At the DFT-r2SCAN level, Pt3 Rb2 S4 (#69) shows a lattice parameter a of 6.405 Å, a lattice parameter b of 10.92 Å, a cell parameter along the c axis of 13.08 Å, a theoretical density of 6.423 g/cc, an average nearest-neighbour interatomic distance of 2.626 Å and a shortest interatomic distance d_min of 2.355 Å. Experimentally, it has a = 6.39, b = 10.84, c = 13.3 Å (diffraction, on the paper's own axes).
At the DFT-r2SCAN level, Sc3PTe (P21/m) shows a lattice parameter a of 6.403 Å, a lattice parameter b of 3.929 Å, a cell parameter along the c axis of 8.695 Å, a theoretical density of 4.477 g/cc, an average nearest-neighbour interatomic distance of 2.733 Å and a lattice angle β of the conventional cell of 95.67 °.